Within r2SCAN, Y6ScInN8 in C2/m (+1% biaxial strain in the (001) plane) is found to have a unit-cell parameter a of 22.46 Å, a unit-cell parameter b of 3.450 Å, a lattice constant c of 5.895 Å, a mass density of 5.879 g/cm³, an average nearest-neighbour interatomic distance of 2.399 Å and a min. Sc–1NN distance of 2.343 Å. C40 CrSi2 (ε_biax = -0.75% in the (0001) plane) was studied in HSE06, where its unit-cell parameter a equals 4.314 Å, its lattice constant c equals 6.301 Å, its mass density equals 5.305 g/cm³, its average nearest-neighbour interatomic distance equals 2.441 Å, its min. Cr–1NN distance equals 2.443 Å and its d_max from Cr to its first coordination shell equals 2.495 Å. Measurements on unstrained CrSi2 (C40, P6222) find a density of 4910 kg/m³, or 4.91 g/cm³. Measurements on unstrained CrSi2 (hexagonal, P6222) find a = 4.442 Å. Within r2SCAN, vacancy-ordered double perovskite Cs2SnCl6 in Fm-3m is found to have a unit-cell parameter a of 10.46 Å, a mass density of 3.469 g/cm³, an average nearest-neighbour interatomic distance of 2.731 Å and a minimum distance from Sn to any other atom of 2.454 Å. Experimentally, it has a = 10.35 Å (K2PtCl6 type). Cd4MgHgSe4Te2 in Pmm2 (3 GPa) was studied in HSE06, where its unit-cell parameter a equals 4.361 Å, its unit-cell parameter b equals 4.365 Å, its lattice constant c equals 18.27 Å, its mass density equals 5.948 g/cm³, its average nearest-neighbour interatomic distance equals 2.632 Å and its min. Cd–1NN distance equals 2.622 Å. Within r2SCAN, Ca2MgRhO6 in R-3 (ε_biax = -3.6% in the (0001) plane) (remark: not the ground state) is found to have a unit-cell parameter a of 5.306 Å, a lattice constant c of 13.54 Å, a mass density of 4.579 g/cm³, an average nearest-neighbour interatomic distance of 1.982 Å, a min. Ca–1NN distance of 2.281 Å and a d_max from Ca to its first coordination shell of 2.281 Å. ZrSeTe in P3m1 (-1.2% biaxial strain in the (0001) plane) was studied in r2SCAN+rVV10, where its unit-cell parameter a equals 3.832 Å, its lattice constant c equals 19.68 Å, its mass density equals 5.927 g/cm³, its average nearest-neighbour interatomic distance equals 2.780 Å, its min. Te–1NN distance equals 2.884 Å and its d_max from Te to its first coordination shell equals 2.907 Å. In5N2As2Sb in R3m (uniaxially strained by -2% along [0001]) was studied in r2SCAN, where its unit-cell parameter a equals 4.057 Å, its lattice constant c equals 50.19 Å, its mass density equals 6.083 g/cm³, its average nearest-neighbour interatomic distance equals 2.373 Å, its min. Sb–1NN distance equals 2.745 Å and its d_max from Sb to its first coordination shell equals 2.798 Å. Within PBEsol, Mn3Cu in Pmmn (uniaxially strained by -0.75% along [001]) (remark: doubtful) is found to have a unit-cell parameter a of 4.000 Å, a unit-cell parameter b of 4.992 Å, a lattice constant c of 4.248 Å, a mass density of 8.943 g/cm³, an average nearest-neighbour interatomic distance of 2.440 Å and a min. Mn–1NN distance of 2.437 Å. Within PBEsol, LaPd2Al2 in P4/nmm (ε_biax = +0.5% in the (001) plane) is found to have a unit-cell parameter a of 4.410 Å, a lattice constant c of 9.915 Å, a mass density of 6.986 g/cm³, an average nearest-neighbour interatomic distance of 2.661 Å, a min. Al–1NN distance of 2.479 Å and a d_max from Al to its first coordination shell of 2.543 Å. Measurements on unstrained LaPd2Al2 (tetragonal CaBe2Ge2 type, P4/nmm) find a = 4.439, c = 9.915 Å (powder X-ray diffraction). Within r2SCAN+D3(BJ), TiMo2S6 in Cm (+1% biaxial strain in the (100) plane) is found to have a unit-cell parameter a of 12.19 Å, a unit-cell parameter b of 3.246 Å, a lattice constant c of 9.664 Å, a mass density of 4.366 g/cm³, an average nearest-neighbour interatomic distance of 2.397 Å and a min. Mo–1NN distance of 2.371 Å. Within HSE06, LiCd2GaTe4 in I-42m is found to have a unit-cell parameter a of 6.474 Å, a lattice constant c of 12.49 Å, a mass density of 5.152 g/cm³ and an average nearest-neighbour interatomic distance of 2.704 Å. Pb2CdSnS4 in P4mm (+0.5% biaxial strain in the (001) plane) was studied in r2SCAN, where its unit-cell parameter a equals 4.154 Å, its lattice constant c equals 11.63 Å, its mass density equals 6.401 g/cm³, its average nearest-neighbour interatomic distance equals 2.728 Å, its min. S–1NN distance equals 2.596 Å and its d_max from S to its first coordination shell equals 3.272 Å. Within r2SCAN, Ba3Ta2CrO9 in P-3m1 is found to have a unit-cell parameter a of 5.725 Å, a lattice constant c of 7.021 Å, a mass density of 8.082 g/cm³, an average nearest-neighbour interatomic distance of 2.174 Å, a min. Cr–1NN distance of 2.036 Å and a d_max from Cr to its first coordination shell of 2.036 Å. Within r2SCAN, Fe2Pt3Ni2 in Cm is found to have a unit-cell parameter a of 8.739 Å, a unit-cell parameter b of 2.711 Å, a lattice constant c of 7.877 Å, a mass density of 14.53 g/cm³, an average nearest-neighbour interatomic distance of 2.542 Å and a ∠(a, c) of the conventional cell of 94.08 degrees. hcp Co (parallel magnetic moments) was studied in PBEsol, where its unit-cell parameter a equals 2.454 Å, its lattice constant c equals 3.961 Å, its mass density equals 9.472 g/cm³ and its average nearest-neighbour interatomic distance equals 2.435 Å. In experiments on Co (hexagonal, P63/mmc), a = 2.51 Å. In experiments on Co (α, hexagonal, P63/mmc), the density is 8.85 g/cm³ (293 K). Within HSE06, AgGaTe2 in I-42d is found to have a unit-cell parameter a of 6.374 Å, a lattice constant c of 12.15 Å, a mass density of 5.824 g/cm³, an average nearest-neighbour interatomic distance of 2.681 Å, a min. Te–1NN distance of 2.642 Å and a d_max from Te to its first coordination shell of 2.797 Å. In experiments on AgGaTe2 (I-42d), a = 6.301, c = 11.96 Å (chalcopyrite, 298 K) and the density is 6.05 g/cm³ (chalcopyrite, X-ray).